First-principles data

Y3BiO6 [R-3] was studied in r²SCAN, where its V$_{zz}$ at the Y nucleus equals -7.58 ×10²¹ V/m² and its (V$_{xx}$ − V$_{yy}$)/V$_{zz}$ at the Y site equals 0.73.
CoMo$_{3}$B$_{3}$ [#63] was studied in r²SCAN, where its V$_{zz}$ at the Co nucleus equals 2.94 ×10²¹ V/m², its (V$_{xx}$ − V$_{yy}$)/V$_{zz}$ at the Co site equals 0.53, its abs(C$_{Q}$) for Co equals 29.8 MHz and its frequency of the uppermost Co NQR line equals 6.20 MHz.
RuIn$_{2}$I$_{8}$ [#12] was studied in r2SCAN+rVV10, where its V$_{zz}$ at the In nucleus equals 8.77 ×10²¹ V/m², its (V$_{xx}$ − V$_{yy}$)/V$_{zz}$ at the In site equals 0.26, its abs(C$_{Q}$) for In equals 164 MHz, its frequency of the uppermost In NQR line equals 27.1 MHz, its V$_{zz}$ at the Ru nucleus equals -2.62 ×10²¹ V/m² and its (V$_{xx}$ − V$_{yy}$)/V$_{zz}$ at the Ru site equals 0.57.
Within r²SCAN, Al$_{2}$Au$_{2}$Sr [#139] is found to have a V$_{zz}$ at the Sr nucleus of -1.64 ×10²¹ V/m², a (V$_{xx}$ − V$_{yy}$)/V$_{zz}$ at the Sr site of 0.00, an abs(C$_{Q}$) for Sr of 12.1 MHz, a frequency of the uppermost Sr NQR line of 2.01 MHz, a V$_{zz}$ at the Al nucleus of 0.27 ×10²¹ V/m² and a (V$_{xx}$ − V$_{yy}$)/V$_{zz}$ at the Al site of 0.00.
Within r²SCAN, EuK$_{3}$Si$_{2}$O$_{7}$ [#194] is found to have a V$_{zz}$ at the Si nucleus of 2.50 ×10²¹ V/m² and a (V$_{xx}$ − V$_{yy}$)/V$_{zz}$ at the Si site of 0.00.
Within r²SCAN, Ti2TaC3 [Pnma] is found to have a V$_{zz}$ at the Ta nucleus of 1.58 ×10²¹ V/m², a (V$_{xx}$ − V$_{yy}$)/V$_{zz}$ at the Ta site of 0.61, an abs(C$_{Q}$) for Ta of 121 MHz and a frequency of the uppermost Ta NQR line of 24.9 MHz.
PuPa$_{2}$Rb$_{2}$Se$_{6}$ [#12] was studied in r2SCAN+rVV10, where its V$_{zz}$ at the Rb nucleus equals -4.02 ×10²¹ V/m², its (V$_{xx}$ − V$_{yy}$)/V$_{zz}$ at the Rb site equals 0.12, its abs(C$_{Q}$) for Rb equals 13.0 MHz and its frequency of the uppermost Rb NQR line equals 6.51 MHz.
Pd9AlSn2 [P4/mmm] was studied in r²SCAN, where its V$_{zz}$ at the Al nucleus equals -0.07 ×10²¹ V/m², its (V$_{xx}$ − V$_{yy}$)/V$_{zz}$ at the Al site equals 0.00, its abs(C$_{Q}$) for Al equals 0.245 MHz, its frequency of the uppermost Al NQR line equals 0.073 MHz, its V$_{zz}$ at the Sn nucleus equals 0.78 ×10²¹ V/m² and its (V$_{xx}$ − V$_{yy}$)/V$_{zz}$ at the Sn site equals 0.00.
Within r²SCAN, Zn$_{10}$Ni$_{2}$La [#69] is found to have a V$_{zz}$ at the La nucleus of -9.42 ×10²¹ V/m², a (V$_{xx}$ − V$_{yy}$)/V$_{zz}$ at the La site of 0.83, an abs(C$_{Q}$) for La of 46.9 MHz, a frequency of the uppermost La NQR line of 9.31 MHz, a V$_{zz}$ at the Ni nucleus of -2.10 ×10²¹ V/m² and a (V$_{xx}$ − V$_{yy}$)/V$_{zz}$ at the Ni site of 0.63.
sodium metaniobate (NaNbO$_{3}$) [#31] was studied in r²SCAN, where its V$_{zz}$ at the Nb nucleus equals -2.47 ×10²¹ V/m², its (V$_{xx}$ − V$_{yy}$)/V$_{zz}$ at the Nb site equals 0.80, its abs(C$_{Q}$) for Nb equals 19.1 MHz and its frequency of the uppermost Nb NQR line equals 3.01 MHz. When NaNbO3 (Pmc21) is measured, the field gradient asymmetry is 0.7 (for Nb, give or take 0.1, by nuclear magnetic resonance) and the quadrupole coupling is 20.3 MHz (for Nb, for ⁹³Nb, by nuclear magnetic resonance).
GaAu$_{6}$Ge [#2] was studied in r²SCAN, where its V$_{zz}$ at the Ga nucleus equals 10.1 ×10²¹ V/m², its (V$_{xx}$ − V$_{yy}$)/V$_{zz}$ at the Ga site equals 0.69, its abs(C$_{Q}$) for Ga equals 41.8 MHz, its frequency of the uppermost Ga NQR line equals 22.5 MHz, its V$_{zz}$ at the Ge nucleus equals 13.0 ×10²¹ V/m² and its (V$_{xx}$ − V$_{yy}$)/V$_{zz}$ at the Ge site equals 0.55.
Within r²SCAN, Ni$_{10}$NbY [#47] is found to have a V$_{zz}$ at the Y nucleus of 7.09 ×10²¹ V/m², a (V$_{xx}$ − V$_{yy}$)/V$_{zz}$ at the Y site of 0.01, a V$_{zz}$ at the Nb nucleus of 11.9 ×10²¹ V/m², a (V$_{xx}$ − V$_{yy}$)/V$_{zz}$ at the Nb site of 0.14, an abs(C$_{Q}$) for Nb of 91.9 MHz and a frequency of the uppermost Nb NQR line of 15.3 MHz.
Ag$_{2}$Pd$_{5}$Ta [#139] was studied in r²SCAN, where its V$_{zz}$ at the Ta nucleus equals -5.84 ×10²¹ V/m², its (V$_{xx}$ − V$_{yy}$)/V$_{zz}$ at the Ta site equals 0.00, its abs(C$_{Q}$) for Ta equals 448 MHz, its frequency of the uppermost Ta NQR line equals 95.9 MHz, its V$_{zz}$ at the Ag nucleus equals -1.12 ×10²¹ V/m² and its (V$_{xx}$ − V$_{yy}$)/V$_{zz}$ at the Ag site equals 0.00.
Al$_{4}$Ti$_{2}$Zr [#139] was studied in r²SCAN, where its V$_{zz}$ at the Zr nucleus equals 3.90 ×10²¹ V/m², its (V$_{xx}$ − V$_{yy}$)/V$_{zz}$ at the Zr site equals 0.38, its abs(C$_{Q}$) for Zr equals 16.6 MHz, its frequency of the uppermost Zr NQR line equals 4.85 MHz, its V$_{zz}$ at the Ti nucleus equals -3.08 ×10²¹ V/m² and its (V$_{xx}$ − V$_{yy}$)/V$_{zz}$ at the Ti site equals 0.12.
Within r²SCAN, delafossite AlAuO$_{2}$ [#166] is found to have a V$_{zz}$ at the Al nucleus of 1.38 ×10²¹ V/m², a (V$_{xx}$ − V$_{yy}$)/V$_{zz}$ at the Al site of 0.00, an abs(C$_{Q}$) for Al of 4.88 MHz, a frequency of the uppermost Al NQR line of 1.46 MHz, a V$_{zz}$ at the O nucleus of 5.52 ×10²¹ V/m² and a (V$_{xx}$ − V$_{yy}$)/V$_{zz}$ at the O site of 0.00.
Ga$_{5}$Ac$_{3}$PbO$_{14}$ [#150] was studied in r²SCAN, where its V$_{zz}$ at the Pb nucleus equals -8.27 ×10²¹ V/m², its (V$_{xx}$ − V$_{yy}$)/V$_{zz}$ at the Pb site equals 0.00, its V$_{zz}$ at the Ac nucleus equals 15.5 ×10²¹ V/m² and its (V$_{xx}$ − V$_{yy}$)/V$_{zz}$ at the Ac site equals 0.33.